First-principles data

Task: estimate the r2SCAN result for monoclinic MgSiAsP [C2] (C2 order).
Answer: hole effective mass mh* harmonically averaged over directions 0.330 mₑ and E − E(I212121 ordering) 0.499 meV atom⁻¹

Q: What does PBEsol give for monoclinic Y₅Mo₂O₁₂ [C2/m] (-1.5% uniaxial strain along [100])?
A: The magnetic moment per atom is 0.1 μB per atom.

Q: What does PBEsol give for cubic TaZn₇ [Fm-3m]?
A: The cell parameter a is 7.762 Å, the crystal density is 9.070 g/cc and the average distance from each atom to its closest neighbor is 2.744 Å.

Q: What does PBEsol give for monoclinic ZrScFe₇ [Cm]?
A: The heat of formation is -0.2 eV atom⁻¹.

Q: What does rev-vdW-DF2 give for NbSI2 [C2]?
A: The heat of formation is -0.9 eV atom⁻¹.

Task: estimate the PBEsol0 result for trigonal HgZn₅Se₂Te₄ [P3m1].
Answer: calculated Eg 1.3 eV

Q: What does PBEsol give for rhombohedral HgZn₆Te₇ [R3m]?
A: The hole effective mass mh* harmonically averaged over directions is 0.197 mₑ.

Q: What does TASK give for LiGeNO [Pmmn]?
A: The effective mass of electrons is 0.37 mₑ.

Q: What does PBEsol give for orthorhombic CdZn₂STe₂ [C222] (+2% biaxial strain in the (001) plane)?
A: The DOS near EF (about ±0.2 eV) is 0.027 states/eV per atom, the E_strain is 4.639 meV atom⁻¹ and the average of the two in-plane principal stresses (tension taken as positive) is 1.508 GPa.

Q: What does HSE06+D3(BJ) give for ScHSSe [Cmc21] (+1% biaxial strain in the (010) plane)?
A: The calculated lowest direct band-gap energy E_dir is 2.558 eV, the hole effective mass mh* harmonically averaged over directions is 0.515 mₑ and the 50th-percentile optical transition energy is 6.096 eV.

Task: estimate the TPSS result for VMn2 [I4/mmm] (remark: doubtful: it includes the strain energy of another functional's geometry).
Answer: heat of formation -0.1 eV atom⁻¹

Q: What does LAK give for monoclinic Sr₂Mg₂SiGe [P2₁/m] (remark: doubtful: it includes the strain energy of another functional's geometry)?
A: The heat of formation is -0.5 eV atom⁻¹.

In experiments on BaFBr (P4/nmm), the volume is 25.20 Å³/atom (diffraction).
Task: estimate the PET-OMAD-S+D3(BJ) (machine-learned potential) result for matlockite-type BaFBr.
Answer: atomic volume 24 Å³/atom

Task: estimate the r2SCAN result for orthorhombic TaAsSe [Immm].
Answer: heat of formation -0.6 eV atom⁻¹

Q: What does AM05 give for hexagonal VNiSi [P6₃/mmc]?
A: The atomic volume is 12 Å³/atom.

Task: estimate the MS1 result for KCuH3 [I4/mmm].
Answer: hole effective mass mh* harmonically averaged over directions 0.316 mₑ